* Bi2O2Te (bismuth oxytelluride) (I4/mmm), [110] axis strained uniaxially by -0.5%: HSE atomic volume 20 A^3/atom
* In3Al2Sb3As2 (Cm), at 2 GPa: GGA-PBEsol atomic volume 29 A^3/atom
* Ni2Fe2Co2Pd (Cm), ordered R3m structure with 25% unlike-atom pairs: GGA-PBEsol atomic volume 11 A^3/atom
* Hf3SiC (Cmcm): GGA-PBEsol atomic volume 16 A^3/atom
* Se (selenium) (R-3m), at 1.5 GPa: SCAN+rVV10 atomic volume 25 A^3/atom [measured: Se (P21/c) at ambient pressure: volume = 30.13 Å³/atom (diffraction)]
* PrAg7O12 (Im-3), [110] axis strained uniaxially by +2.25%: SevenNet-l3i5 (machine-learned potential) atomic volume 13 A^3/atom
* rhombohedral BiAlO3 (R3c), +0.5% (11-20) biaxial strain: HSE atomic volume 11 A^3/atom
* KSnTa2O6 (Fm-3m): GGA-PBEsol atomic volume 13 A^3/atom
* Mn3Al5 (Cmmm), +1.5% (001) biaxial strain: GGA-PBEsol atomic volume 14 A^3/atom
* Ba2CoAl (R3m): DFT-LDA atomic volume 32 A^3/atom
* Ti3AlC2 (titanium aluminum carbide 312) (P6_3/mmc), -2% (11-20) biaxial strain: GGA-PBEsol atomic volume 12 A^3/atom
* IrSi (Pm-3m): r²SCAN atomic volume 13 A^3/atom [measured: IrSi (Pnma): volume = 13.99 Å³/atom (diffraction)]
* IFCl2 (P-1): rVV10 atomic volume 26 A^3/atom
* Co7Al (Fm-3m), +1.5% (001) biaxial strain: MEAM (force field) atomic volume 12 A^3/atom
* MnGa2Al6 (P-62m), ordered P-62m structure with 67% unlike-atom pairs: PET-OMat-S (machine-learned potential) (remark: not the ground state) atomic volume 16 A^3/atom
* Sn2InN (R3m): PET-OMAD-S (machine-learned potential) atomic volume 20 A^3/atom
* Y2Mo2O7 pyrochlore, at 5 GPa: PET-OMat-S (machine-learned potential) atomic volume 12 A^3/atom [measured: Y2Mo2O7 (Fd-3m) at ambient pressure: volume = 12.17 Å³/atom (diffraction)]
* Hf3Pd2Sn3 (P-62m): HSE03 atomic volume 20 A^3/atom
* C10H8Br2F2N2Ni (P-1), at 0.5 GPa: rVV10 atomic volume 11 A^3/atom
* RuNi3Ge2Si2 (Amm2), [010] axis strained uniaxially by +2%: r²SCAN atomic volume 13 A^3/atom
* TaRuPd4 (F-43m): GGA-PBEsol atomic volume 15 A^3/atom
* YAl2CNO (R-3m): GGA-PBEsol atomic volume 12 A^3/atom
* Na2TlNbO4 (I-42m): DFT-LDA atomic volume 15 A^3/atom
* Cr (chromium metal) (Im-3m), +0.5% (001) biaxial strain: MEAM (force field) atomic volume 12 A^3/atom [measured: unstrained Cr (Im-3m): volume = 11.99 Å³/atom (diffraction)]
* MgCdHg2S4 (P4mm): PET-MAD-S 1.6 (machine-learned potential) atomic volume 20 A^3/atom
* HfZrSn2O8 (P422): PET-OMat-S (machine-learned potential) atomic volume 12 A^3/atom
* YMn2Co2 (I4/mmm): MACE-MPA-0 (machine-learned potential) atomic volume 16 A^3/atom
* MgBe3S3Se (Pmm2): HSE atomic volume 17 A^3/atom
* Cu2Pd5 (C2/m): r²SCAN atomic volume 14 A^3/atom
* MnGa2 (P4/mmm): optB88-vdW atomic volume 16 A^3/atom
* Fe2P2O7 (iron(II) pyrophosphate) (P2_1/c): r²SCAN atomic volume 11 A^3/atom [measured: volume = 10.37 Å³/atom (296 K, diffraction)]
* Cu2ScAlSe4 (I-42m): N12 atomic volume 22 A^3/atom